Calculated properties

According to GGA-PBEsol, Pb2BiTaO6 [No. 38] (biaxial ε∥ = +3%, (100) plane) has a unit-cell parameter a of 7.915 Å, a unit cell dimension b of 6.520 Å, a lattice parameter c of 6.712 Å, a density of 8.632 g/cm³, an average nearest-neighbor distance ⟨dNN⟩ of 2.078 Å and a minimum first-shell coordination distance d_min of Ta of 1.841 Å.
According to Stillinger-Weber (force field), Zn2STe [No. 156] (external pressure of 1.5 GPa) has a lowest zone-centre optic mode frequency (negative when imaginary) of 84.90 cm^-1.
According to GGA-PBEsol, SrAl2HfO6 [No. 155] (fixed BaAl2HfO6 cell) (remark: doubtful) has a harmonic mean of the directional hole effective masses of 1.939 mₑ.
According to HSE06@PBE, Ba2BiTaO6 [No. 38] (fixed Pb2BiTaO6 cell) has a calculated E_gap of 1.61 eV. When Ba2BiTaO6 (R-3) is measured, the band gap is 3.2 eV (film, 40 nm, optical absorption).
According to PBE+D3(BJ), WMoS4 [No. 187] has a unit-cell parameter a of 3.151 Å, a lattice parameter c of 12.10 Å, a density of 6.512 g/cm³, an average nearest-neighbor distance ⟨dNN⟩ of 2.403 Å, a minimum first-shell coordination distance d_min of W of 2.407 Å and a maximum distance from W to its first-shell neighbors of 2.407 Å.
At the GGA-PBEsol level, CoAuCu2Sn4 [No. 156] (under uniaxial strain of -3% in the [11-20] direction, other dimensions fixed) shows a density of states within about 0.2 eV of the Fermi energy of 0.376 states/eV per atom, a strain energy per atom of 8.137 meV per atom and a uniaxial stress (+ tensile, − compressive) of -5.021 GPa.
According to GGA-PBEsol, CrAsO4 [No. 63] (remark: not the ground state) has a maximum site-projected spin moment of 2.765 μB.
At the GGA-PBE level, BaSnHfTiO6 [No. 216] shows a harmonic mean of the directional hole effective masses of 0.822 mₑ.